| formula | space group | case | functional | remark | computed electronic band gap [eV] | experiment |
|---|---|---|---|---|---|---|
| lanthanum niobate (LaNbO₄) | P4̄m2 | pressure: 12 GPa | GW (G0W0@PBE) | - | 2.33 | LaNbO4 (monoclinic fergusonite, C2/c) at ambient pressure: band gap 4.35 eV (powder, UV-vis diffuse reflectance) |
| La2YLuO6 | Pm | - | vdW-DF-cx | - | 3.98 | - |
| TiReSi | P6̄2m | - | r2SCAN | - | 0.00 | - |
| ordered Ge₀.₈₇₅Si₀.₁₂₅ | P3m1 | - | PBEsol | doubtful: the gap is so narrow that the bands may be crossed or inverted | 0.06 | - |
| Sr2HfSnO6 | I4/m | - | PBE | - | 4.22 | - |
| MgGeO2 | Amm2 | - | LDA | - | 0.96 | - |
| LiF | Fm-3m | +1.6% uniaxial strain along [001] | GW (G0W0@LDA) | - | 13.96 | unstrained LiF (NaCl structure, Fm-3m): band gap 13.6 eV |
| arsenic trisulfide (As₂S₃) | C2/m | constrained to the As₂Se₃ lattice | HSE06 | - | 1.16 | unstrained As2S3 (amorphous): optical gap 2.32 eV (Tauc plot) |